Calculated properties

spinel Lu2CdSe4 was studied in hybrid DFT (HSE06), where its calculated band gap Eg equals 1.52 eV.
monoclinic K2LiVO4 in C2/m was studied in hybrid DFT (HSE06), where its calculated band gap Eg equals 5.65 eV.
Fe2O(PO4) in C2/c was studied in r²SCAN+U, where its calculated band gap Eg equals 0.45 eV.
zincblende aluminium arsenide in F-43m was studied in DD-r²SCANH with spin-orbit coupling, where its calculated band gap Eg equals 2.26 eV. As measured, it has a band gap of 2.16 eV.
orthorhombic LiLaNi in Cmcm was studied in DFT (r2SCAN), where its calculated band gap Eg equals 0.00 eV.
Within hybrid DFT (HSE06), trigonal ordered Mg0.5Zn0.5Te0.5S0.5 in P3m1 is found to have a calculated band gap Eg of 2.42 eV.
Within an optimally tuned hybrid with spin-orbit coupling, orthorhombic Sr3TaAs3O in Pnma is found to have a calculated band gap Eg of 2.17 eV.
KLuZnTe3 in Cmcm was studied in hybrid DFT (HSE06), where its calculated band gap Eg equals 2.06 eV.